Simulation summary

According to r2SCAN, OsMo₆Ge (Pm-3) has an energy of formation of -0.05 eV/atom.

In experiments on BAs (F-43m), the volume is 13.63 Å³/atom (diffraction). At the r2SCAN level, boron arsenide (P6₃mc) shows a volume of 13.7 Å³/atom.

According to r2SCAN, MnCrSi₄ (P6₂22) has an energy of formation of -0.17 eV/atom.

According to r²SCAN+rVV10, the (0001) surface of AuSn2 (P-3m1) has a surface energy of 0.78 J/m2.

At the r2SCAN level, the (11-20) surface of Hf3ZrNb2Al2 (P-6m2) (remark: perhaps lowered by a distortion) shows a surface energy of 1.83 J/m2.

At the r²SCAN+rVV10 level, Cu₃Pd₄H₃ (I4mm) shows an energy of formation of -0.09 eV/atom.

At the r²SCAN+rVV10 level, the (11-2) surface of WCsOF₆ (Cm) shows a surface energy of 0.17 J/m2.

At the r2SCAN level, the (110) surface of BaBeSiSe4 (Ama2) shows an ionization energy of 5.68 eV.